r2SCAN+rVV10 predicts that BiCrSb14Te24 [Cm] has a magnetic moment of 0.07 μB/atom.

r2SCAN+D4 predicts that Ta2Se [No. 129] has a volume of 19.1 Å³/atom. Experimentally, it has a volume of 18.67 Å³/atom (diffraction).

derived from HSE06, and from the study of self-trapping (r2SCAN+rVV10, with the carrier's self-interaction removed), with any spin-orbit correction gives Tl3(CO3)F [P63/m] a theoretical band gap, with any spin-orbit shift, less the depth of the self-trapped hole's level of 1.28 eV.

r2SCAN predicts that BaRh2Si2 [No. 14] has a magnetic moment of 0.00 μB/atom.

r2SCAN predicts that Hf2NbPb [No. 123] has a volume of 21.3 Å³/atom.

r2SCAN gives Gd7GaMo12O48 [No. 8] (remark: the magnetic order is undecided) a magnetic moment of 0.10 μB/atom.

r2SCAN+rVV10 gives ZnBeTe2 [No. 122] a density of 5.43 g/cm³, an energy above competing phases of 5 meV/atom and a cohesive energy of 3.12 eV/atom.

the study of doping limits (r2SCAN, against HSE06's band edges) predicts that LiBiSi2O6 [No. 15] has a n-type doping limit below the conduction-band bottom of 1.53 eV and a p-type doping limit above the valence-band top of 1.20 eV.

r2SCAN+rVV10 gives the (110) surface of Ga2BiP [I-42d] a surface energy of 0.70 J/m2.

r2SCAN gives BaAg5Al7 [No. 44] a volume of 18.7 Å³/atom.

r2SCAN predicts that the (11-20) surface plane of Hf3Co8Cu [No. 160] has a surface energy of 2.47 J/m2.

r2SCAN gives interstitial H in FeB-type TiSi [Pnma] a binding energy of one added H atom of -0.20 eV, a volume that one added H atom takes up of 0.8 Å³ and a change of the cell's net moment with one H atom added of 0.00 μB.

HSE06 (on a learned potential's structures, which DFT didn't relax again where its forces were small, with any size correction from that potential's own relaxations, and in HSE06's lattice) predicts that SrCo4O8 [R-3m] has a migration barrier for interstitial Cu along the easiest path, by HSE06 of 0.677 eV.

HSEsol gives Mg7Hg8SnSi16As32 [I-4] a formation energy of -0.20 eV/atom.

r2SCAN predicts that Zr3TlC [Cmcm] has a formation energy of -0.60 eV/atom.

RPBE predicts that the (105) surface of Fe4CoAl5 [P4/mmm] has an adsorption energy of COOH by RPBE of -1.26 eV, an adsorption energy of HCOO by RPBE of -1.61 eV and an adsorption energy of COOH less that of HCOO by RPBE of 0.348 eV.